Calculated properties

Li4MnFe3(BO3)4 (space group P1) by r²SCAN+U → net magnetization 0.00 Bohr magnetons per atom
AcCdCr2O8 (space group I-4m2) by r²SCAN+U → net magnetization 0.00 Bohr magnetons per atom
Sc3Zr3FeTe2 (space group P-62m) by r2SCAN → net magnetization 0.00 Bohr magnetons per atom
YCo3GeB (space group P6/mmm) by r2SCAN → net magnetization 0.00 Bohr magnetons per atom
NaMn2Sb3O6 (space group C2/m) by r²SCAN+U → net magnetization 0.00 Bohr magnetons per atom
V5Mo4Ni (space group P4/mmm) by r2SCAN → net magnetization 0.15 Bohr magnetons per atom
Y2Mn3Si5 (space group Cm) by r2SCAN → net magnetization 0.01 Bohr magnetons per atom
perovskite strontium ferrate(IV) by r²SCAN+U → net magnetization 0.80 Bohr magnetons per atom [experimental value: saturation moment per atom 0.7 μB (in a saturating field, 4 K, pulsed-field magnetization along [111])]
LaW9O28 (space group P6mm) by r²SCAN+U → net magnetization 0.03 Bohr magnetons per atom
EuNi2P2 (space group I4/mmm) by r2SCAN → net magnetization 0.00 Bohr magnetons per atom
MnZr(AsO4)2 (space group I-4m2) by r²SCAN+U → net magnetization 0.00 Bohr magnetons per atom
CuCoRhS4 (space group P4_122) by r2SCAN → net magnetization 0.00 Bohr magnetons per atom
Cu3MgV4O14 (space group P1) by r²SCAN+U → net magnetization 0.05 Bohr magnetons per atom
ZrCoIrSn (space group F-43m) by r2SCAN → net magnetization 0.50 Bohr magnetons per atom
Ni2FeTe6 (space group C2/m) by r²SCAN+rVV10 → net magnetization 0.00 Bohr magnetons per atom
Y4ZrAg5 (space group P4/mmm) by r2SCAN → net magnetization 0.12 Bohr magnetons per atom
Ba2CrTaSe6 (space group C2/m) by r²SCAN+rVV10 → net magnetization 0.00 Bohr magnetons per atom
Zr4Cr4MnFe3 (space group Amm2) by r2SCAN → net magnetization 0.28 Bohr magnetons per atom
ScCoPt2 (space group P4/mmm) by r2SCAN → net magnetization 0.00 Bohr magnetons per atom
TiPd (space group P4/mmm) by r2SCAN → net magnetization 0.00 Bohr magnetons per atom
CsSn2VBr8 (space group P-1) by r²SCAN+U+rVV10 → net magnetization 0.17 Bohr magnetons per atom
C6H12MnO14P2 (space group P-1) by r²SCAN+U+rVV10 → net magnetization 0.14 Bohr magnetons per atom
Cs4Bi2MnCl12 (space group R-3m) by r²SCAN+U+rVV10 → net magnetization 0.00 Bohr magnetons per atom
KPaPuS4 (space group Imma) by r²SCAN+rVV10 → net magnetization 0.86 Bohr magnetons per atom